TiMn3 in Fm-3m, #225
functional: DFT (r2SCAN)
volume: 14.4 Å³/atom

Cs3Ag in Cmcm, #63
functional: DFT (r2SCAN)
volume: 85.0 Å³/atom

Zr2N in I4_1/amd, #141
functional: DFT (r2SCAN)
volume: 16.4 Å³/atom

Cu2O3 in R-3c
functional: r²SCAN+U
volume: 9.4 Å³/atom

Ti4AlC3 in P6_3/mmc, #194
functional: DFT (r2SCAN)
volume: 12.1 Å³/atom

Ti8C3N4 in C2/m, #12
functional: DFT (r2SCAN)
volume: 10.4 Å³/atom

CdSiO3 in P21/c
functional: DFT (r2SCAN)
volume: 12.7 Å³/atom
observed: volume 12.62 Å³/atom (293 K, diffraction)

CaBi2O4 in Pbam
functional: r²SCAN+rVV10
volume: 18.4 Å³/atom